PBE+D3(BJ) run on InGaAl2O6 (R3, No. 146), -3.6% biaxial (0001) strain at constant perpendicular cell length finished: hole mass (harmonic mean over directions) = 2.400 m_e, energy relative to the unstrained cell = 47.12 meV/atom, mean in-plane stress, positive in tension = -22.96 GPa
r2SCAN meta-GGA run on WMoO6, sheet, +1% biaxial strain in its plane (remark: doubtful) finished: ionization energy = 8.95 eV
DFT (PBEsol) run on TaNbCN (R3m, No. 160), +2% biaxial (0001) strain at constant perpendicular cell length finished: density of states within about 0.2 eV of the Fermi level = 0.301 states/eV per atom, mean Fermi velocity = 7.516 10⁵ m/s, energy relative to the unstrained cell = 19.37 meV/atom, mean in-plane stress, positive in tension = 13.95 GPa
PW91 run on rocksalt indium nitride, same cell size and shape as ScN (remark: without LO-TO splitting) finished: highest zone-center phonon frequency = 371 cm-1; vs expt.: InN (F-43m): highest zone-centre phonon = 457 cm⁻¹ (film, Raman scattering)
PET-MAD-S 1.6 (machine-learned potential) run on BaSnN3 (Pm-3m, No. 221), under 6 GPa finished: lowest optical phonon at the zone centre (negative if imaginary) = 135.8 cm⁻¹
DFT (PBEsol) run on GaYN2 (P3m1, No. 156) finished: lowest optical phonon at the zone centre (negative if imaginary) = 119.1 cm⁻¹
MACE-MPA-0 (machine-learned potential) run on LiPbSn (P63/mmc) finished: volume = 27.0 Å³/atom
CHGNet 0.3.0 (machine-learned potential) run on HfTi3O8 (Cmmm, No. 65), (010)-plane biaxial strain: +0.75% finished: volume = 11.3 Å³/atom